Calculated properties

We ran DFT-r2SCAN on Ba2TaSnO6 (P4/mmm) (at 12 GPa) and found that its average volume per atom is 13.3 A^3/atom.

We ran WC on CaPdP2O6 (R3) and found that its average volume per atom is 13.6 A^3/atom.

We ran DFT-HSE06 on CaAuO2 (C2/m) and found that its ΔE_f is -1.54 eV atom⁻¹.

We ran DFT (LDA) on MnCu4In (F-43m) (+1% axial strain in the [110] direction) and found that its computed band gap E_g is 0.00 eV.

We ran DFT-PBEsol on RbLiCdF6 (P312) and found that its B_0 is 25 GPa.

We ran vdW-DF2 on L12 TiIr3 (Pm-3m) (at 5 GPa) and found that its average volume per atom is 15.3 A^3/atom. Experimentally, TiIr3 (Pm-3m) at ambient pressure has a volume of 14.36 Å³/atom (diffraction).

When WAl5 (R32) is calculated with DFT-PBEsol, the average volume per atom is 15.2 A^3/atom.

We ran DFT-PBEsol on CdGa4P4Se (R3m) (remark: without LO-TO splitting) and found that its highest phonon wavenumber at q = 0 (without LO–TO splitting) is 367 cm^-1.

We ran HSEsol on gamma-FeSi2 (+1% equibiaxial strain in (111)) and found that its computed band gap E_g is 0.00 eV. In the lab, unstrained FeSi2 (β, Cmce) shows a band gap of 0.85 eV (direct, approximate).

We ran DFT-PBEsol on Sr2PtO4 (Imma) and found that its ΔE_f is -1.85 eV atom⁻¹.

We ran DFT-HSE06 on RuPtCuAl (Pmmm) and found that its average volume per atom is 13.3 A^3/atom.

We ran HSEsol on TaNi2Si2 (I4/mmm) (remark: without LO-TO splitting) and found that its highest phonon wavenumber at q = 0 (without LO–TO splitting) is 575 cm^-1.

We ran rev-vdW-DF2 on Rb3TlCl4 (I4/mmm) and found that its harmonic average of the effective mass of holes over crystal directions is 0.675 m_e, its Hill-averaged shear modulus G_H is 8.60 GPa, its isotropic Young's modulus in the Voigt–Reuss–Hill (VRH) scheme is 22.29 GPa, its elastic modulus C11 is 44.48 GPa and its elastic modulus C12 is 5.12 GPa.

When AlB3P2Sb2 (Cmm2) is calculated with DFT-PBEsol, the mean density of states in a window of roughly ±0.2 eV centred on E_F is 0.055 states/eV per atom, the Hill-averaged shear modulus G_H is 66.69 GPa, the isotropic Young's modulus in the Voigt–Reuss–Hill (VRH) scheme is 164.8 GPa, the ν_H is 0.236, the empirical-model Hv is 10.07 GPa and the polycrystalline P-wave velocity is 6.541 km/s.

We ran r2SCAN+D3(BJ) on ScAt3 (Cmcm) and found that its computed minimum direct band gap is 1.611 eV.

We ran DFT-PBEsol on K2Na2PbO4 (C2/m) and found that its m_e* is 0.35 m_e.